How well do first-principles methods describe U4Al7Si5 (I4/mmm)?

Volume
- calculated, r2SCAN meta-GGA: 18.3 Å³/atom
- lab: 18.30 Å³/atom (293 K, diffraction)